WS₂ in P6₃/mmc, neutral point defect V_S, 24-atom host supercell, S-rich regime by SevenNet-l3i5+D3(BJ) (machine-learned potential) => ΔEf 3.31 eV
Al4P2AsSb in R3m, (11-20) surface, 6.1 Å film by revTPSS => calculated minimum direct band gap 0.156 eV
Ba3ZnP2S in P4/mmm, (110) surface, 13.2 Å film by HSE06@PBE => calculated minimum direct band gap 1.091 eV
2H-MoSe₂, neutral point defect V_Mo, 24-atom host supercell, Mo-rich regime by rev-vdW-DF2 => ΔEf 5.07 eV
C in R3̄m, 2D slab, 2L by LAK (remark: doubtful) => vacuum work function 4.24 eV [observed: C (graphene, P63/mmc): work function = 4.6 eV (monolayer)]
SrGa₄ in I4/mmm by PBE+D3(BJ) => electronic density of states near the Fermi level (within about 0.2 eV) 0.211 states/eV per atom
TiMoGe₂Si₂ (100) in C2, 6.3-Å-thick slab by vdW-DF-cx => vacuum work function 4.31 eV
Co3Zn2O8 in P63mc, neutral Zn-on-Co antisite, 26-atom cell by PBEsol (remark: doubtful: the moment doesn't fit the electron count, so bands are partly filled on this k-mesh) => calculated HOMO-LUMO gap 0.000 eV
LiSbO₃ in R3̄ by r2SCAN+D3(BJ) => enthalpy of formation -1.87 eV atom⁻¹
WNbS₂Se₂ in P3m1, neutral point defect Liᵢ, 24-site supercell by GFN1-xTB (tight binding) => electronic density of states near the Fermi level (within about 0.4 eV) 0.416 states/eV per atom
Zn₂SeTe in R3m by PET-OMat-S+D3(BJ) (machine-learned potential) => V/N 25.4 Å^3/atom
IrO₂ (001) in P4₂/mnm, 7.9-Å-thick slab by PBE => electronic density of states near the Fermi level (within about 0.2 eV) 0.848 states/eV per atom
CoNiSbI in P3m1, (11-20) surface, 3.9 Å film by PBEsol => vacuum work function 4.30 eV
Al₄AsP₃ in P4̄3m by PBE => highest zone-center phonon frequency of the computed cell 414.5 1/cm, ΔH_mix relative to AlP (F4̄3m) and AlAs (F4̄3m) 6.193 meV atom⁻¹, directional harmonic mean hole mass ⟨1/mh*⟩⁻¹ 0.312 m₀
LaCo₂Ge₂ (100) in I4/mmm, 4.0-Å-thick slab by r²SCAN => mean NN distance 2.391 angstrom, distance between the top and bottom atomic planes of the slab 2.561 angstrom, minimum interatomic distance 2.323 angstrom
AgReO₄ (001) in I4₁/a, 14.5-Å-thick slab by BLYP => calculated minimum direct band gap 2.428 eV
Cs2PbGeI6 in Fm-3m by PET-OMat-S (machine-learned potential) => enthalpy of formation -1.04 eV atom⁻¹
BAs in P6₃/mmc by rev-vdW-DF2 => enthalpy of formation 0.42 eV atom⁻¹
Ba3Al2Si2 in Immm, (010) surface, 7.7 Å film by PBE => vacuum work function 3.12 eV
Ge₃SnSi₂N₈ in R3̄m by PET-OMAD-S (machine-learned potential) => Voigt–Reuss–Hill shear modulus 174.8 GPa, VRH Young's modulus 421.8 GPa, C11 497.8 GPa, C12 124.1 GPa, C13 99.14 GPa, C33 517.1 GPa
Ba2YNbO6 in Fm-3m, (110) surface, 6.0 Å film by SevenNet-0 (machine-learned potential) => surface energy σ 1.07 J m⁻²
FeB-type TiSi (001) in Pnma, 9.9-Å-thick slab by PBEsol => surface energy σ 2.70 J m⁻²
CdHgBe₂S₄ (112̄0) in P3m1, 3.7-Å-thick slab by PBE0@PBE => calculated minimum direct band gap 4.134 eV
Y₂O₂Se in P3̄m1 by PBE0@PBE => calculated minimum direct band gap 4.082 eV
ZrMoSe₂Te₂ in Cm, 2D slab, 2L by PBE+D3(BJ) => cleavage energy 0.51 J m⁻²
SiO2 in I41/amd by PBE => length of lattice vector a 3.525 angstrom, c lattice constant 8.534 angstrom, density 3.763 g/cm3, mean NN distance 1.773 angstrom, minimum interatomic distance 1.773 angstrom [observed: SiO2 (amorphous, quartz glass): density = 2210 kg/m³ (293 K)]
Mn2Co3Ni3 in P-4m2, Zn substituting for Ni (next to 4 Co, 4 Mn and 4 Ni), 16.7% Zn by rSCAN => electronic density of states near the Fermi level (within about 0.4 eV) 0.801 states/eV per atom, degree of spin polarisation around EF -53.74 %, total spin moment per cell 27.42 μB, largest local spin magnetic moment μ_spin 3.565 μB
ZrSi₅N₈ in I4̄, neutral point defect V_N (next to 3 Si), 28-site supercell by TPSS => total spin moment per cell 1 μB, largest local spin magnetic moment μ_spin 0.201 μB
In₂SeS in R3m by SevenNet-0+D3(BJ) (machine-learned potential) => Voigt–Reuss–Hill shear modulus 10.99 GPa, VRH Young's modulus 29.26 GPa, C11 72.02 GPa, C12 32.83 GPa, C13 11.93 GPa, C33 32.30 GPa
Sn₆C₅Ge in P3m1, point defect As_C (site 5 of 5), on 1 of 15 sublattice sites by r2SCAN+rVV10 => substitutional energy 0.11 eV
alpha-cristobalite GeO₂ by PBEsol => length of lattice vector a 4.980 angstrom, c lattice constant 7.185 angstrom, density 3.900 g/cm3, mean NN distance 1.753 angstrom, minimum interatomic distance 1.753 angstrom [observed: a = 4.99, c = 7.06 Å (α-cristobalite type); GeO2 (amorphous): density = 3600 kg/m³]
CoAl6 in I4/mmm by PBEsol => length of lattice vector a 2.789 angstrom, c lattice constant 26.58 angstrom